compound, symmetry, measured, theory, result
Ta3W2Al, "P4/mmm, No. 123", -, DFT-r2SCAN, E_f -0.16 eV/atom
Ge4TeSe3, "R3m, No. 160", "Ge4TeSe3 (alloy, P63mc): bulk modulus = 20 GPa (synchrotron powder XRD in a diamond anvil cell)", r2SCAN+rVV10, B0 37 GPa